[GGA-PBEsol] FrKMnF5 (Pmmm): volume per atom = 19.5 Å3/atom
[r²SCAN] Cs2MgSnS4 (I-42m): volume per atom = 30.2 Å3/atom
[GGA-PBEsol] Ni3Pt4Cu (P4/mmm), +3% uniaxial strain along [001]: volume per atom = 13.1 Å3/atom
[rev-vdW-DF2] Pr2GeBr2 (P-3m1): volume per atom = 31.3 Å3/atom
[GGA-PBEsol] BiSbO2Se (Cmmm), -1.5% biaxial strain in the (001) plane: volume per atom = 17.0 Å3/atom
[r²SCAN] RhCo7 (P-6m2), -1.2% biaxial strain in the (11-20) plane: volume per atom = 11.0 Å3/atom
[PET-OMAD-S (machine-learned potential)] Be2Si2P3As (C2): volume per atom = 17.0 Å3/atom
[rVV10] C7H7NO3S (P-1), at 6 GPa: volume per atom = 8.1 Å3/atom; vs measured: C7H7NO3S (P-1) at ambient pressure: volume 10.10 Å³/atom (120 K, diffraction)
[BEEF-vdW] Cu2HgSnTe4 (C2): volume per atom = 32.2 Å3/atom
[GGA-PBEsol] Tl2AuI3Br2 (P-1): volume per atom = 35.1 Å3/atom
[AM05] CsSe3Cl (R3m): volume per atom = 43.1 Å3/atom
[HISS] CV2 (P-3m1), +1.2% uniaxial strain along [0001]: volume per atom = 10.4 Å3/atom; vs measured: unstrained CV2 (Pbcn): volume 10.99 Å³/atom (diffraction)
[SevenNet-0 (machine-learned potential)] ReNiSn (P-43m), at 5 GPa: volume per atom = 16.6 Å3/atom
[vdW-DF2] Sc5PdGe4 (P4/mmm): volume per atom = 20.2 Å3/atom
[PET-OMat-S (machine-learned potential)] Ta2Mo8AlNi (P-1): volume per atom = 15.8 Å3/atom
[GGA-PBEsol] anti-ThCr2Si2-type Gd2BiO2, -1% biaxial strain in the (001) plane: volume per atom = 19.9 Å3/atom
[GGA-PBEsol] rhombohedral CsPbF3: volume per atom = 21.7 Å3/atom; vs measured: volume 21.84 Å³/atom (diffraction)
[GGA-PBEsol] Cu2GaBSe4 (Ama2): volume per atom = 19.2 Å3/atom
[HSE06+D3] NOClF4 (I4cm), at 1 GPa: volume per atom = 13.7 Å3/atom
[HSE06] Ta3Cr2Mo4 (P-3m1), +0.75% uniaxial strain along [1-100]: volume per atom = 15.3 Å3/atom
[GGA-PBEsol] Al3B2Sb5 (I-4m2): volume per atom = 24.4 Å3/atom
[PET-MAD-S 1.6+D3(BJ) (machine-learned potential)] Li3VO4 (P2/c): volume per atom = 8.2 Å3/atom; vs measured: Li3VO4 (Pmn21): volume 10.65 Å³/atom (diffraction)
[MACE-MPA-0 (machine-learned potential)] Ni7GaAs2 (I4/mmm), +1% biaxial strain in the (001) plane: volume per atom = 12.8 Å3/atom
[r²SCAN] Be2Cd3SSe4 (I-4m2), +3% biaxial strain in the (001) plane: volume per atom = 23.6 Å3/atom